Computed values

[GGA-PBEsol] Sn2SSe (space group R-3m): formation energy per atom = -0.45 eV per atom
[GGA-PBE] strontium calcium titanium oxide SrCaTi₂O₆ (space group P4/mmm, #123): formation energy per atom = -3.12 eV per atom
[MACE-MPA-0 (machine-learned potential)] strontium lead tin oxide SrPbSn₂O₆ (space group I4mm, #107): formation energy per atom = -1.93 eV per atom
[GGA-PBEsol] C14 TaMn₂: formation energy per atom = -0.27 eV per atom [expt.: formation enthalpy = -43 kJ/mol (give or take 0.026, by direct synthesis calorimetry)]
[SevenNet-l3i5 (machine-learned potential)] InGaBiCl (space group P63mc) (remark: doubtful: it includes the strain energy of another functional's geometry): formation energy per atom = -0.19 eV per atom
[r²SCAN] hafnium tin selenide HfSnSe₄ (space group Cm, #8): formation energy per atom = -0.74 eV per atom
[DFT-LDA] LiAlS2 (space group R-3m): formation energy per atom = -1.39 eV per atom
[PBE+U] AgFeZrO4 (space group Pnma): formation energy per atom = -2.27 eV per atom
[GGA-PBEsol] In₂PSb (space group P4̄m2, #115): formation energy per atom = -0.09 eV per atom
[SevenNet-l3i5 (machine-learned potential)] KHTa₂O₆ (space group R3, #146): formation energy per atom = -2.24 eV per atom
[PET-OMAD-S (machine-learned potential)] SbGa₂As₃ (space group P3m1, #156): formation energy per atom = -0.05 eV per atom
[PBE+D3] SnSiC₂ (space group P6₃mc, #186) (remark: doubtful: it includes the strain energy of another functional's geometry): formation energy per atom = 0.43 eV per atom
[SevenNet-l3i5 (machine-learned potential)] BP (space group Fm-3m): formation energy per atom = 0.77 eV per atom [expt.: BP (cubic, F-43m): formation enthalpy = -115.5 kJ/mol (298 K)]
[SevenNet-0 (machine-learned potential)] tin oxide SnO (space group Cmc2₁, #36) (remark: doubtful: it includes the strain energy of another functional's geometry): formation energy per atom = -1.20 eV per atom [expt.: SnO (tetragonal, P4/nmm): formation enthalpy = -286 kJ/mol]
[SevenNet-l3i5 (machine-learned potential)] Cd₆S₅Te (space group P3m1, #156): formation energy per atom = -0.59 eV per atom
[GGA-PBEsol] Cd₂SSe (space group R3̄m, #166): formation energy per atom = -0.49 eV per atom
[PET-MAD-S 1.6 (machine-learned potential)] La4SbBi3 (space group Pm-3m): formation energy per atom = -1.34 eV per atom
[GGA-PBEsol] Zr-Ti-Zn-Al compound Zr₃TiZnAl₃ (space group Pm, #6) (remark: doubtful: it includes the strain energy of another functional's geometry): formation energy per atom = -0.38 eV per atom
[r²SCAN] In5AlAs6 (space group Cm): formation energy per atom = -0.42 eV per atom
[SCAN] InAlAsSb (space group R3m, #160): formation energy per atom = -0.30 eV per atom
[GGA-PBE] hexagonal Mn₅Si₃ (space group P6₃/mcm, #193): formation energy per atom = -0.36 eV per atom [expt.: formation enthalpy = -48 kcal/mol (D88, 298 K)]
[r²SCAN] KScHf2O6 (space group Amm2): formation energy per atom = -3.45 eV per atom
[r²SCAN] ZnCo2Ge (space group Fm-3m) (remark: doubtful): formation energy per atom = -0.04 eV per atom
[GGA-PBEsol] hafnium titanium vanadium silicide HfTiV₂Si₄ (space group Pm, #6): formation energy per atom = -0.65 eV per atom